With r²SCAN+D3(BJ), we obtain for Ca2SCl2 (P-3m1) (remark: without LO-TO splitting) a top zone-centre optical mode of 297 cm-1.
With r2SCAN meta-GGA, we obtain for MoCo2 (Cmcm) (remark: without LO-TO splitting) a top zone-centre optical mode of 291 cm-1.
With HSE06 hybrid DFT, we obtain for Na$_{2}$Ga$_{2}$Se$_{3}$Te (C2, No. 5) (remark: without LO-TO splitting) a top zone-centre optical mode of 249 cm-1.
Calculations on TaWMo2 (Cmmm) with PET-OMat-S (machine-learned potential) (remark: without LO-TO splitting) yield a top zone-centre optical mode of 232 cm-1.
With HSE06 hybrid DFT, we obtain for Zn$_{2}$GaPN$_{4}$ (I$\bar{4}$, No. 82) (+2% biaxial strain in the (001) plane) (remark: without LO-TO splitting) a top zone-centre optical mode of 891 cm-1.
With optB88-vdW, we obtain for Au$_{2}$SnSb (R$\bar{3}$m, No. 166) (remark: without LO-TO splitting) a top zone-centre optical mode of 102 cm-1.
Calculations on NaIn3P2Se2 (P-4m2) with PBEsol+D3(BJ) (remark: without LO-TO splitting) yield a top zone-centre optical mode of 336 cm-1.
Calculations on Sn$_{2}$Pb$_{3}$SeTe$_{4}$ (R3m, No. 160) with rVV10 (remark: without LO-TO splitting) yield a top zone-centre optical mode of 126 cm-1.
With HSE06 hybrid DFT, we obtain for ZnSiS$_{3}$ (R$\bar{3}$, No. 148) (remark: without LO-TO splitting) a top zone-centre optical mode of 503 cm-1.
As measured, unstrained HfO2 (P21/c) has a highest zone-centre phonon of 773 cm⁻¹ (Raman scattering). Calculations on monoclinic hafnium(IV) oxide (+1% biaxial strain in the (010) plane) with r2SCAN meta-GGA (remark: without LO-TO splitting) yield a top zone-centre optical mode of 780 cm-1.
With PET-OMAD-S (machine-learned potential), we obtain for In$_{6}$GaP$_{2}$As$_{5}$ (R3m, No. 160) (remark: without LO-TO splitting) a top zone-centre optical mode of 318 cm-1.
Calculations on ordered SrTe$_{0.25}$Se$_{0.75}$ (R$\bar{3}$m, No. 166) with r²SCAN+D3(BJ) (remark: without LO-TO splitting) yield a top zone-centre optical mode of 190 cm-1.
With r2SCAN meta-GGA, we obtain for ScIrSi$_{3}$ (I4mm, No. 107) (on the lattice of YIrSi3) (remark: without LO-TO splitting) a top zone-centre optical mode of 429 cm-1.
With DFT (PBEsol), we obtain for magnesium boronitride (P6$_{3}$/m, No. 176) (remark: without LO-TO splitting) a top zone-centre optical mode of 1010 cm-1.
Experiment gives ZrS2 (1T trigonal, P-3m1) a highest zone-centre phonon of 334 cm⁻¹ (300 K, micro-Raman spectroscopy). Calculations on zirconium disulphide (Fd$\bar{3}$m, No. 227) with DFT (PBEsol) (remark: without LO-TO splitting) yield a top zone-centre optical mode of 328 cm-1.
Calculations on Hg$_{2}$CdSeTe$_{2}$ (Imm2, No. 44) (at 3 GPa) with DFT (PBEsol) (remark: without LO-TO splitting) yield a top zone-centre optical mode of 190 cm-1.